Simulation summary

Sc22Ba4Cs2Ge6N17 (space group I4/mmm) / r2SCAN / surface energy of the most stable facet and termination 0.05 J/m2 / electron work function for the energetically most favorable surface orientation and termination 0.89 eV
Ti4Au6N3 (space group R-3m) / r2SCAN / calculated VBM–CBM gap 0.00 eV
Ba15EuNi16O32 (space group Pmm2) / r2SCAN+U (remark: the magnetic order is undecided) / largest site-resolved magnetic moment 6.69 Bohr magnetons / saturation magnetic polarisation Js 0.08 T / magnetic energy difference ΔE = E_other − EFM (lowest-energy other order) 0.0 meV per magnetic atom
TaAlBa2O6 (space group Fm-3m) / r2SCAN / E_f -3.30 eV per atom
Cs5As3O10 (space group P41212) / r2SCAN+rVV10 / magnetic moment per atom 0.00 Bohr magnetons per atom
V2O5 (space group P21/m) / r2SCAN+D4 / calculated VBM–CBM gap 2.05 eV; vs lab value: V2O5 (orthorhombic layered (Pmmn)): optical gap 2.38 eV (optical reflectance)
Tl2Pd5Ge (space group Pbam) / r2SCAN / mass per unit volume 12.41 g/cm^3 / atomization energy per atom 3.86 eV per atom / D(EF) 0.357 per eV per atom
As2Te3 (space group R-3c), non-spin-polarized / r2SCAN+rVV10 / E_f 0.02 eV per atom; vs lab value: As2Te3 (C2/m): formation enthalpy -9 kcal/mol, or -0.0781 eV/atom (298 K)